DFT results

Within vdW-DF3-opt2, delafossite LaCuO2 (remark: without LO-TO splitting) is found to have a highest Γ-point phonon frequency of 635 cm⁻¹. In experiments on LaCuO2 (R-3m), the highest zone-centre phonon is 652 cm⁻¹ (3-layer polytype, powder, Raman).
monticellite (CaMgSiO4) (Pnma) was studied in r²SCAN, where its lattice parameter a equals 11.091 angstrom, its b-axis lattice constant equals 6.366 angstrom and its unit cell dimension c equals 4.815 angstrom. Experiment gives CaMgSiO4 (Pnma) a = 11.11, b = 6.389, c = 4.828 Å (diffraction, on the paper's own axes).
huntite-type yttrium aluminium borate was studied in r2SCANh, where its bulk modulus B equals 210 GPa.
the cesium holmium zinc telluride CsHoZnTe3 (Cmcm) was studied in revPBE+D3, where its lattice parameter a equals 4.320 angstrom, its b-axis lattice constant equals 16.725 angstrom and its unit cell dimension c equals 11.469 angstrom. As measured, it has a = 4.376, b = 16.721, c = 11.582 Å (153 K, diffraction, on the paper's own axes).
Bi2Ga4O9 (Pbam) was studied in vdW-DF3-opt2, where its lattice parameter a equals 7.944 angstrom, its b-axis lattice constant equals 8.384 angstrom and its unit cell dimension c equals 5.954 angstrom. In experiments on it, a = 7.848, b = 8.23, c = 5.875 Å (293 K, diffraction, on the paper's own axes).
the scandium chromium oxide Sc3CrO6 (R-3) was studied in GGA-PBE, where its theoretical band gap equals 2.08 eV.
Within r2SCAN+D4, LaV2Al20 (Fd-3m) is found to have an enthalpy of formation of -0.22 eV/atom.
KI (potassium iodide) (Fm-3m) was studied in optB88-vdW, where its elastic stiffness c33 equals 35.2 GPa, its elastic stiffness c44 equals 3.6 GPa and its elastic stiffness c66 equals 3.6 GPa. In experiments on KI (Fm-3m), the C44 is 3.64 GPa (ultrasonic pulse technique).